Li2VCl4 (Cmmm); r2SCAN+U; bulk modulus: 27 GPa
orthorhombic N6ScTi4 (Cmcm); r2SCAN meta-GGA; bulk modulus: 245 GPa
NiFe2Se4 (C2/m); r2SCAN meta-GGA; bulk modulus: 52 GPa
tetragonal Ba5InMg4 (P4/mmm); r2SCAN meta-GGA; bulk modulus: 18 GPa
triclinic PtC4O2N2H10Cl2 (P-1); r2SCAN+rVV10; bulk modulus: 15 GPa
tetragonal Au4Ba5Pd (P4/mmm); r2SCAN meta-GGA; bulk modulus: 37 GPa
triclinic AlLaO3 (P-1); r2SCAN meta-GGA; bulk modulus: 110 GPa [experiment: AlLaO3 (rhombohedral perovskite, R-3c): bulk modulus 177 GPa (XRD)]
trigonal CN2O2Sm2 (P-3m1); r2SCAN meta-GGA; bulk modulus: 123 GPa
NASICON-type O24P6SnTi4; r2SCAN meta-GGA; bulk modulus: 70 GPa
monoclinic CdO6Pb2U (P21/c); r2SCAN meta-GGA; bulk modulus: 62 GPa
cubic Fe4HfMn (F-43m); r2SCAN meta-GGA; bulk modulus: 136 GPa
tetragonal FeNiO6Te (P42nm); r2SCAN+U; bulk modulus: 184 GPa
orthorhombic Ba4P (Fdd2); r2SCAN+rVV10; bulk modulus: 13 GPa
rhombohedral NSc2Se (R-3m); r2SCAN meta-GGA; bulk modulus: 134 GPa
tetragonal Co5FeGa2 (I4/mmm); r2SCAN meta-GGA; bulk modulus: 180 GPa
Sr2Ir5Ga4 (Fmmm); r2SCAN meta-GGA; bulk modulus: 128 GPa